PBE gives trigonal ordered Sn0.25Si0.75 (No. 156) (remark: without LO-TO splitting) a maximum zone-center phonon frequency (no LO-TO splitting) of 449 cm-1.

r2SCAN gives tetragonal CdCl5Cs3 (No. 140) (remark: doubtful) a hole effective mass mh* harmonically averaged over directions of 2.576 m_0.

When LaOF (P4/nmm) is measured, the volume is 16.32 Å³/atom (diffraction). BLYP gives tetragonal lanthanum oxyfluoride (No. 129) a V/N of 17 Å3/atom.

PBE predicts that Sr2HfZrO6 (P4/mbm) (-2.4% biaxial strain in the (001) plane) has a V/N of 14 Å3/atom.

PBEsol gives hexagonal molybdenum monoarsenide (No. 194) a DOS within ~0.2 eV of EF of 0.483 states/eV per atom.

r2SCAN+rVV10 predicts that VSnS2Se2 (P3m1) has a total magnetic moment per atom of 0.2 μ_B/atom.

PET-OMat-S (machine-learned potential) gives orthorhombic AlGaInN3 (No. 44) (+1.2% equibiaxial strain in (001)) a strain-induced change in total energy of 2.372 meV per atom and an avg. in-plane stress (+ = tension) of 2.444 GPa.

PBE predicts that L12 Fe3Pt (under 12 GPa) (remark: without LO-TO splitting) has a maximum zone-center phonon frequency (no LO-TO splitting) of 302 cm-1.

r2SCAN predicts that a nanosheet of SeTeW has a VBM depth below vacuum of 5.0 eV.

WC gives orthorhombic B3CrNi2 (No. 38) a DOS within ~0.4 eV of EF of 0.530 states/eV per atom.

PBE+D3(BJ) gives HfZrS3Se (P3m1) (+3.6% biaxial strain in the (0001) plane, other dimensions held) (remark: without LO-TO splitting) a maximum zone-center phonon frequency (no LO-TO splitting) of 305 cm-1.

PBEsol predicts that trigonal Al3NiPt (No. 156) (+3% (0001) biaxial strain, out-of-plane dimension fixed) has a DOS within ~0.2 eV of EF of 0.228 states/eV per atom.

LDA gives cubic ordered Sc0.25Al0.75N (No. 215) (constrained to the GaAl3N4 lattice) a calculated VBM–CBM gap of 3.2 eV.

optB88-vdW predicts that Hf2GeSiTe2 (P-4m2) (+3% biaxial strain in the (001) plane) has a DOS within ~0.2 eV of EF of 0.204 states/eV per atom.

r2SCAN gives monoclinic CoNi2PtSi4 (No. 6) (remark: doubtful: it includes the strain energy of another functional's geometry) an E_form of -0.5 eV per atom.

PBE predicts that GeSi2O6 (C2) (+1.5% biaxial strain in the (010) plane) has an effective mass of electrons of 0.55 m_0.